crystal	symmetry	system	experiment	functional	atomic volume [Å³/atom]
Ag4Au2TaNbSe7S	No. 6	-	-	r²SCAN	29.0
LaRu2Si2N	No. 139	+1.5% axial strain in the [110] direction	-	r²SCAN+SOC	16.1
RhCuAg4	No. 47	-	-	r²SCAN	15.7
Ti2Os3P2	R3m	-	-	PET-OMat-S (machine-learned potential)	14.8
defect chalcopyrite MnGa2S4	-	-	MnGa2S4 (C2/c): volume 20.77 Å³/atom (diffraction)	HSE	22.3
tetragonal BaO2	No. 139	+1.5% axial strain in the [110] direction	unstrained BaO2 (I4/mmm): volume 16.33 Å³/atom (diffraction)	PBEsol+D3(BJ)	16.0
BaRh2GaAs	I4mm	-0.5% biaxial strain in the (100) plane	-	optB88-vdW	21.7
Ga5AlP4Sb2	Pmm2	-	-	N12	22.4
Mg2ZnAl6	No. 12	-	-	HISS	18.4
SrCuSi	No. 194	-	-	r²SCAN+SOC	22.6
Zr3IrGa5	P-62m	-	-	MS-PBEl	17.3
InS	No. 58	-2.4% equibiaxial strain in (100)	unstrained InS (Pnnm): volume 23.29 Å³/atom (diffraction)	vdW-DF2	28.1
Ba3SrGe2Te8	No. 6	-	-	r²SCAN	38.2
BaSc2ZnSe5	I4/mcm	-	-	r²SCAN	23.4
RbCuC2	No. 123	-	volume 24.47 Å³/atom (diffraction)	GGA-PBEsol	24.4
Ti4C5	No. 87	-	-	PET-OMat-S (machine-learned potential)	11.3